| crystal | symmetry | system | method | remark | computed energy gap [eV] | experiment |
|---|---|---|---|---|---|---|
| La2NiRuO6 | P21/c | (010) surface, 5.6 Å thin film | HISS | doubtful: the run may have ended in a false, metastable or unconverged electronic or spin state | 2.99 | - |
| ordered Ga2SiSe0.5S0.5 | I-4 | - | HSE06 | - | 1.92 | - |
| Ga2PAs | P21/m | (010) surface, 5.9 Å film | HSE06 | - | 0.60 | bulk Ga2PAs (alloy, F-43m): band gap = 2.0 eV (300 K) |
| Be3ZnCd2Se3Te3 | P31m | (10-10) surface, 6.1 Å thin film | sX-LDA | - | 2.64 | - |
| Mg2Zn3Al2 | - | (010) thin film, slab thickness of about 10 Å, indexed in the ordered cell, Mg atoms nearest the surface replaced with Hg | GGA-PBEsol | - | 0.00 | - |
| ScCrO4 | I41/amd | (110) surface, 9.5 Å film | HSE06 | - | 1.38 | - |
| LaZn3Si | I4mm | (100) surface, 6.2 Å thin film | r²SCAN | - | 0.00 | - |
| LiSeAsS | Cm | - | HSE06 | - | 0.69 | - |
| Li2CO3 | P63/mmc | - | DD-r²SCANH | - | 8.40 | Li2CO3 (C2/c): optical gap = 7.5 eV (roughly, between 7.1 and 7.6 eV by the onset's assumed shape, at 295 K, by reflection electron energy loss spectroscopy) |
| Al5NP3As | Imm2 | (010) surface, 3.8 Å film | r²SCAN | - | 1.83 | - |
| TiPd5Cu2 | I4/mmm | - | HSE12 | - | 0.00 | - |
| CdGaNO | Pca21 | - | HISS | - | 2.34 | - |
| PdSbF6 | Fm-3m | (001) surface, 12.5 Å thin film | GGA-PBEsol | - | 0.00 | - |
| VFeGa | I4mm | (110) surface, 14.1 Å thin film | r²SCAN+rVV10 | - | 0.00 | - |
| Pb3CdSeTe3 | Amm2 | (010) surface, 13.2 Å thin film | r²SCAN | doubtful: the cell's symmetry or starting geometry may have kept it from a lower structure | 0.33 | - |
| ordered Cd0.8Hg0.2Se0.2Te0.8 | Cm | (010) surface, 9.1 Å thin film | HSE06 | - | 1.96 | - |